DFT results

[rVV10] ordered PbHf0.5Zr0.5O3 (space group P4/mmm) (remark: doubtful: it includes the strain energy of another functional's geometry): enthalpy of formation = -2.72 eV atom⁻¹
[PBEsol0] antifluorite K2S: calculated direct band gap = 4.062 eV
[PBEsol+D3] GaAl3N4 (space group P-4m2), at 20 GPa: calculated electronic band gap = 3.18 eV; vs measured: GaAl3N4 (alloy, P63mc): band gap = 5.2 eV (film, doped, 295 K, photoluminescence)
[HSE06@PBE] Ca3PbF8 (space group P4/mmm), +5.4% shear strain between [110] and [001]: calculated direct band gap = 6.059 eV
[LDA (VWN)] ZrWMo (space group Imma), +1% biaxial strain in the (001) plane, other dimensions held: near-Fermi-level density of states (DOS, window half-width ≈ 0.2 eV) = 0.515 states/eV per atom
[DFT (LDA)] HfSnO4 (space group I41md), at 15 GPa: me* = 0.36 mₑ
[r²SCAN+D3(BJ)] In6SbAs5 (space group P3m1) (remark: doubtful: it includes the strain energy of another functional's geometry): enthalpy of formation = -0.33 eV atom⁻¹
[DFT (LDA)] TaIrO4 (space group Cmmm) (remark: doubtful: it includes the strain energy of another functional's geometry): enthalpy of formation = -2.13 eV atom⁻¹
[PET-OMat-S (machine-learned potential)] Mn2CdZn (space group P4/mmm) (remark: without LO-TO splitting): top zone-centre optical mode = 214 cm⁻¹
[DFT (LDA)] NiMn (space group R-3m) (remark: doubtful): near-Fermi-level density of states (DOS, window half-width ≈ 0.2 eV) = 1.619 states/eV per atom, mean Fermi speed = 2.877 10⁵ m/s
[DFT-PBE] Hg3Sb2 (space group Pn-3m): near-Fermi-level density of states (DOS, window half-width ≈ 0.2 eV) = 0.487 states/eV per atom
[AM05] Hf3W3Ga2 (space group R32) (remark: doubtful: it includes the strain energy of another functional's geometry): enthalpy of formation = 0.02 eV atom⁻¹
[AM05] wurtzite GaP (space group P63mc): C33 = 186.3 GPa, C44 = 43.45 GPa, Voigt-Reuss-Hill Poisson ratio ν_VRH = 0.236, empirically predicted hardness HV = 8.028 GPa, longitudinal sound speed in the polycrystalline material = 6.083 km/s, polycrystalline shear wave velocity = 3.576 km/s; vs measured: GaP (F-43m): Poisson's ratio = 0.305 (298 K), Knoop hardness = 8.24 GPa, longitudinal speed of sound = 6.32 km/s (298 K), transverse speed of sound = 3.75 km/s
[revTPSS] Si2CGe (space group P3m1), at 6 GPa: near-Fermi-level density of states (DOS, window half-width ≈ 0.2 eV) = 0.266 states/eV per atom, mean Fermi speed = 6.672 10⁵ m/s
[PBE0] Ge3Si (space group P3m1), +1.5% biaxial strain in the (0001) plane: calculated direct band gap = 1.272 eV
[revPBE+D3] ordered Sn0.25Si0.75O2 (space group P-4m2): me* = 1.16 mₑ
[DFT-r2SCAN] Y2Sc2InGa2N7 (space group Imm2) (remark: doubtful): me* = 0.73 mₑ
[DFT-PBEsol] Y2Hf2O7 (space group C2/m): volume = 16.0 Å³ per atom
[PW91] ordered Sn0.25Ge0.25Si0.5O2 (space group Pmmm): harmonic average of the effective mass of holes over crystal directions = 1.498 mₑ
[DFT-PBEsol] LaNiZn2 (space group Cmmm), +3.6% uniaxial strain along [010], other dimensions held: calculated electronic band gap = 0.00 eV
[HSE06@PBE] MgPbZr2O6 (space group Pmm2): calculated electronic band gap = 3.96 eV
[DFT-PBEsol] β-Ga2O3 (space group C2/m), +2% uniaxial strain along [010]: total energy per atom referenced to zero strain = 3.198 meV per atom, tension-positive uniaxial stress = 4.977 GPa
[rSCAN] rhombohedral Bi, -0.5% biaxial strain in the (0001) plane: near-Fermi-level density of states (DOS, window half-width ≈ 0.2 eV) = 0.082 states/eV per atom, total energy per atom referenced to zero strain = 0.430 meV per atom, average in-plane normal stress (+ tensile, − compressive) = -0.340 GPa
[DFT-r2SCAN] Sc2AuSn (space group F-43m): near-Fermi-level density of states (DOS, window half-width ≈ 0.2 eV) = 1.846 states/eV per atom, mean Fermi speed = 1.470 10⁵ m/s
[DFT-PBE] ordered Sr0.5Ca0.5F2 (space group P4/mmm): calculated direct band gap = 6.801 eV
[DFT-PBEsol] Ga2AlN3 (space group Cm), -1.5% uniaxial strain along [100]: me* = 0.22 mₑ
[SevenNet-l3i5+D3(BJ) (machine-learned potential)] In4Ga3As7 (space group R3m): G_Hill = 24.48 GPa, VRH Young's modulus = 64.30 GPa, C11 = 93.13 GPa, C12 = 40.32 GPa, C13 = 37.80 GPa, C33 = 98.28 GPa
[DFT-PBE] YGaO3 (space group R32): volume = 12.4 Å³ per atom
[HSE06@PBE] GeSi3O8 (space group P-4), +1% biaxial strain in the (001) plane: calculated direct band gap = 7.167 eV
[RPBE] GaTe, 2D sheet: electron affinity = 3.63 eV
[PBE0] YSc2N3 (space group C2/m), +0.5% biaxial strain in the (001) plane: calculated direct band gap = 2.407 eV
[PET-OMat-S (machine-learned potential)] Cu5NiSn2 (space group Pm): volume = 14.1 Å³ per atom